Cd_Ag in Zr5AgSn3 (No. 193) (sublattice concentration 1/4) was studied in GGA-PBEsol, where its electronic density of states near the Fermi level (within about 0.4 eV) equals 0.740 states/eV per atom.
Ge_Co^× in Co3Ga3Ge (No. 166) (supercell of 28 atoms) was studied in r²SCAN, where its mean radial shift ⟨Δr⟩ of the defect's first neighbours (negative if inward) equals 0.112 Å and its maximum host-atom displacement equals 0.208 Å.
As substituting for P (4-fold site) in ThCo2P2 (P4/nmm) (1 in 12) was studied in vdW-DF2, where its substitutional energy equals 0.86 eV.
In2HfSe3 (No. 11) was studied in r²SCAN+rVV10, where its calculated minimum direct energy gap equals 0.390 eV.
Ti3MoCu2 (No. 123) was studied in r²SCAN, where its calculated band gap Eg equals 0.00 eV.
the Co2PdSi2 (100) surface (No. 127) (film thickness 9.9 Å) was studied in r²SCAN, where its average nearest-neighbor distance equals 2.333 Å, its extent of the slab's atomic coordinates along the surface normal equals 8.500 Å and its minimum nearest-neighbour distance equals 2.270 Å.
The (100) surface of BaMg2AgSi (I4mm) (9.1 Å film) was studied in HSE, where its vacuum work function equals 3.00 eV.
Ir substituting for Ru in Y3RuO7 (C2221) (1 in 4) was studied in HSE (remark: not the ground state), where its calculated largest eigenvalue gap in the neighborhood of the Fermi level equals 1.719 eV, its calculated HOMO-LUMO energy gap ΔEHL equals 1.719 eV, its net μ_spin per cell equals 9 μ_B and its largest local spin magnetic moment μ_spin equals 1.827 μ_B.
The (001) surface of V4GaS8 (F-43m) (4.8 Å film) was studied in r²SCAN+rVV10, where its net spin moment equals 0.39 Bohr magnetons per atom.
Within GGA-PBEsol, P substituting for Ge (site 2 of 5) in Ge7C (Pmm2) (3.57% P) is found to have an electronic density of states near the Fermi level (within about 0.4 eV) of 0.121 states/eV per atom.
Within GGA-PBEsol, Ti2Cu3 (No. 139) is found to have a net spin moment of 0.14 Bohr magnetons per atom.
Within r²SCAN, Au2InBSe4 (I-4) is found to have a formation energy of -0.17 eV/atom.
Within HSE, Ag_Mg in Mg2ScPd2 (No. 164) (sublattice concentration 1/12) is found to have a substitutional energy of 0.50 eV.
Within r²SCAN, the (100) surface of HfTiS4 (P21) (11.6 Å film) is found to have a calculated minimum direct energy gap of 0.742 eV.
InTaOBr4 (No. 5) was studied in HSE, where its calculated band gap Eg equals 1.50 eV.
Be_Ge in rutile GeO2 (No. 136) (sublattice concentration 1/16) was studied in r²SCAN+D3(BJ), where its calculated largest eigenvalue gap in the neighborhood of the Fermi level equals 2.738 eV and its calculated HOMO-LUMO energy gap ΔEHL equals 0.000 eV. In the lab, undoped GeO2 (rutile, P42/mnm) shows a band gap of 4.68 eV (10 K, optical absorption).